{"compound": "Mg5SeS4", "space_group": "R-3m", "method": "r²SCAN+rVV10", "volume [Å³/atom]": 18.0}
{"compound": "tetragonal GaY4S3", "space_group": "#139", "method": "DFT (r2SCAN)", "volume [Å³/atom]": 22.4}
{"compound": "Tl4Pb4Sn", "space_group": "I4/mmm", "method": "r²SCAN+rVV10", "volume [Å³/atom]": 29.7}
{"compound": "rock-salt praseodymium monobismuthide", "method": "r²SCAN+rVV10", "volume [Å³/atom]": 34.7}
{"compound": "monoclinic InMg16Sr2", "space_group": "#8", "method": "DFT (r2SCAN)", "volume [Å³/atom]": 25.4}
{"compound": "tetragonal In5NiHo", "space_group": "#123", "method": "r²SCAN+rVV10", "volume [Å³/atom]": 21.7}
{"compound": "trigonal CdMg5O6", "space_group": "#164", "method": "DFT (r2SCAN)", "volume [Å³/atom]": 9.9}
{"compound": "half-Heusler lithium zinc phosphide", "method": "HSEsol", "volume [Å³/atom]": 15.3, "expt.": "volume = 16.08 Å³/atom (diffraction)"}
{"compound": "Ta2Sn", "space_group": "I4/mmm", "method": "vdW-DF3-opt2", "volume [Å³/atom]": 18.9}
{"compound": "tetragonal Co2HfPa", "space_group": "#139", "method": "DFT (r2SCAN)", "volume [Å³/atom]": 17.4}
{"compound": "Ba3Sr4O7", "space_group": "Immm", "method": "DFT (r2SCAN)", "volume [Å³/atom]": 19.0}
{"compound": "Mn3WO6", "space_group": "R-3", "method": "r²SCAN+U+rVV10", "volume [Å³/atom]": 11.9, "expt.": "volume = 11.96 Å³/atom (diffraction)"}